Calculated properties

lead aluminum tantalum oxide Pb<sub>2</sub>AlTaO<sub>6</sub> (space group P4/mmm, #123) | DFT-r2SCAN | computed smallest valence-to-conduction band gap at the same k-point 1.864 eV
zinc silicate-II, uniaxial strain ε = +3.6% along [001] | DFT-PBEsol | strain-induced change in total energy 3.484 meV/atom | uniaxial normal stress (compression negative) 2.842 GPa
MgSn3O4 (space group Pm) | DFT-PBEsol | directionally averaged hole effective mass (harmonic mean) 0.908 mₑ
niobium vanadium nitride Nb<sub>4</sub>VN<sub>5</sub> (space group R-3m, #166) | PET-OMat-S (machine-learned potential) | single-crystal elastic constant C44 156.1 GPa
Al-Ir compound Al<sub>2</sub>Ir (space group I4/mcm, #140), in the Al<sub>2</sub>Cu lattice | TPSS | magnetic moment 0.1 μ_B/atom
TiNaNBr (space group R3m, #160), +3% (0001) biaxial strain, out-of-plane dimension fixed | optB86b-vdW | average band velocity magnitude at E<sub>F</sub> 1.517 10⁵ m/s | highest spin moment of any atom 0.821 μB | strain-induced change in total energy 19.07 meV/atom | average in-plane normal stress (+ tensile, − compressive) 6.088 GPa
zinc phosphide (space group Ia-3, #206), at 5 GPa | DFT-r2SCAN | lattice parameter a 11.13 Å | theoretical density 4.973 g/cm^3 | nearest-neighbor distance averaged over all atoms 2.319 Å | shortest Zn–neighbor distance in the first coordination shell 2.309 Å | maximum first-shell bond length around zinc 2.588 Å | relative volume variation -5.448 % [lab value: Zn3P2 (tetragonal, P42/nmc) at ambient pressure: density 4.7 g/cm³]
InTi<sub>2</sub>C MAX phase | DFT-PBEsol | lattice parameter a 3.108 Å | unit-cell edge length c 14.03 Å | theoretical density 6.300 g/cm^3 | nearest-neighbor distance averaged over all atoms 2.330 Å | shortest Ti–neighbor distance in the first coordination shell 2.106 Å | maximum first-shell bond length around titanium 2.106 Å [lab value: a = 3.134, c = 14.077 Å (polycrystal, X-ray diffraction), density 6.2 g/cm³ (theoretical density from lattice parameters)]